Simulation summary

With r2SCANh, we obtain for GaN4PZn2 (space group #7) a theoretical least direct gap of 4.14 eV, a density of 5.64 g/cm³ and an energy above competing phases of -35 meV/atom.
With r2SCAN+rVV10, we obtain for Ca3Na2Sb4 (space group #14) a net moment of 0.00 μB/atom.
With r²SCAN, we obtain for CoCuMn2Sb2 (space group #115) a volume of 17.4 Å³/atom.
With r2SCAN+rVV10, we obtain for La(OH)Se·2H2O (space group Amm2) a volume of 12.1 Å³/atom.
Calculations on F6Rb3Y (space group #14) with HSE yield a theoretical band gap of 8.43 eV.
With r2SCAN+U, we obtain for Cl4CrCs2 (space group #64) an energy of formation of -1.94 eV/atom.
With r2SCAN+rVV10, we obtain for CsF3OV (space group #100) a volume of 15.8 Å³/atom. In experiments on CsF3OV (Pbam), the volume is 17.16 Å³/atom (150 K, diffraction).
With r2SCAN+rVV10, we obtain for Li2NaP (space group #225) an energy of formation of -0.66 eV/atom.
With r²SCAN, we obtain for Ag2Ge6Sr3Zn4 (space group #139) a net moment of 0.00 μB/atom.
Calculations on Sc4ReRu6As6 (space group Im-3m) with r²SCAN yield a shear modulus of 108 GPa and a Young's modulus of 272 GPa.
With r²SCAN, we obtain for Ba3CoFeO7 (space group I4mm) (remark: the magnetic order is undecided) a largest atomic moment of 3.35 μB, a magnetisation of 0.49 T, a size of the spin polarisation at Fermi level of 83 % and a lead of parallel spins over the best other order of 0.0 meV per magnetic atom.
With GGA-PBE, we obtain for GaLi3 (space group #166) a density of 2.34 g/cm³, an energy above competing phases of 4 meV/atom, a cohesive energy of 2.09 eV/atom and a states at Fermi level of 0.25 per eV per atom.
Calculations on FeO4V (space group #109) with a study of an altermagnet's splitting in HSE06 (with r2SCAN+U's k-mesh correction) yield a mean altermagnetic splitting in HSE06 of 0.120 eV.
Calculations on La2TaN2 (space group P4/nmm) with r²SCAN yield a density of 8.66 g/cm³, a cohesive energy of 6.25 eV/atom and a states at Fermi level of 0.51 per eV per atom.
With r2SCAN+U, we obtain for NiFe2O4 (space group C2/m) a volume of 10.4 Å³/atom.
With r2SCAN+D4, we obtain for Bi2O3 (space group #167) a volume of 15.9 Å³/atom. As measured, Bi2O3 (P-421c) has a volume of 16.91 Å³/atom (diffraction).
Calculations on BCoW2 (space group #63) with r²SCAN yield a volume of 11.9 Å³/atom.
With HSE, we obtain for AuLaO4Sr (space group #107) a theoretical band gap of 0.00 eV.
With r²SCAN, we obtain for Cu2GeMnSe4 (space group #31) a theoretical least direct gap of 0.58 eV. Experiment gives it a band gap of 1.48 eV.
Calculations on BrIN2Ti2 (space group #59) with r²SCAN yield a volume of 20.4 Å³/atom.
With GGA-PBE, we obtain for CrS (space group #57) a theoretical band gap of 0.00 eV.
With r2SCAN+rVV10, we obtain for AsBa2P5 (space group #1) a volume of 25.1 Å³/atom.
Calculations on CaCuIn2Ni2 (space group #191) with r²SCAN yield a volume of 17.8 Å³/atom.
With r²SCAN, we obtain for Li5N4O4P3 (space group #1) a density of 2.73 g/cm³, an energy above competing phases of 11 meV/atom and a cohesive energy of 4.81 eV/atom.